Computed values

Within GGA-PBE, Ge5C3 (Amm2) is found to have a cell volume per atom of 15.3 A^3/atom.

Na2BiSbO6 (R3, #146) (biaxially strained by +0.5% in the (0001) plane) was studied in SCAN (remark: doubtful: the cell isn't fully relaxed), where its cell volume per atom equals 13.6 A^3/atom.

ordered CdS0.5Se0.5 (P3m1, #156) (biaxially strained by -3.6% in the (0001) plane) was studied in PBE+D3(BJ), where its cell volume per atom equals 25.7 A^3/atom.

Zr3N4 (Fd-3m) was studied in WC, where its cell volume per atom equals 13.4 A^3/atom. As measured, Zr3N4 (I-43d) has a volume of 10.94 Å³/atom (diffraction).

MnAl2Te4 (I-42m, #121) was studied in GGA-PBE, where its cell volume per atom equals 32.0 A^3/atom.

Within PBE+U, MgCoGe2O6 (C2/c, #15) is found to have a cell volume per atom of 11.3 A^3/atom.

Within PET-OMAD-S (machine-learned potential), Hf3NbO8 (Pmm2) (-1.5% uniaxial strain along [001]) is found to have a cell volume per atom of 10.6 A^3/atom.

MnFeCo2Ni4 (Pmm2, #25) (biaxially strained by +1% in the (010) plane) was studied in MEAM (force field), where its cell volume per atom equals 11.4 A^3/atom.

Within PET-OMAD-S+D3(BJ) (machine-learned potential), Ga2AlAs3 (P3m1) (+1.5% biaxial strain in the (0001) plane) is found to have a cell volume per atom of 22.6 A^3/atom.

Within GGA-PBEsol, MgPdTe4 (P21/c) (-1% biaxial strain in the (010) plane) is found to have a cell volume per atom of 26.1 A^3/atom.

ordered Mg0.5Zn0.5O (P3m1, #156) (at p = 5 GPa) was studied in GGA-PBEsol, where its cell volume per atom equals 11.4 A^3/atom.

L10 TiRh was studied in GGA-PBE, where its cell volume per atom equals 15.0 A^3/atom. When it is measured, the volume is 14.60 Å³/atom (diffraction).